Calculated properties

| Formula | Symmetry | Case | Functional | Volume per atom [A^3/atom] | experiment |
|---|---|---|---|---|---|
| InGaO₃ | I4/mcm, tetragonal | - | GGA-PBEsol | 10.8 | InGaO3 (P63/mmc): volume 11.42 Å³/atom (diffraction) |
| PbZrNAs | P3m1, trigonal | at 1 GPa | DFT-LDA | 20.9 | - |
| LaSc₂N₃ | P3̄m1, trigonal | - | MACE-MPA-0 (machine-learned potential) | 13.6 | - |
| AgLiH₂O₂ | Pm, monoclinic | - | GGA-PBEsol | 10.2 | - |
| paraelectric lithium niobate | R3̄c, rhombohedral | - | vdW-DF-C09 | 10.7 | volume 10.29 Å³/atom (diffraction) |
| FeCoPtNi | Pmmm, orthorhombic | - | GGA-PBEsol | 11.9 | - |
| HgZn₂SeTe₂ | P3m1, trigonal | - | PBEsol+D3(BJ) | 27.7 | - |
| ZrSi₅N₈ | I4̄, tetragonal | +1.5% biaxial strain in the (001) plane | DFT-LDA | 10.4 | - |
| ZrPtSe₄ | P2/m, monoclinic | at 0.5 GPa | rev-vdW-DF2 | 22.7 | - |
| Ti₂VTa₂C₅ | R3̄m, rhombohedral | -1.5% biaxial strain in the (0001) plane | GGA-PBE | 10.2 | - |
| Mo₆InAs | Pm3̄, cubic | - | PET-OMAD-S (machine-learned potential) | 15.5 | - |
| NbBGe₂ | P3m1, trigonal | - | PET-OMat-S (machine-learned potential) | 17.4 | - |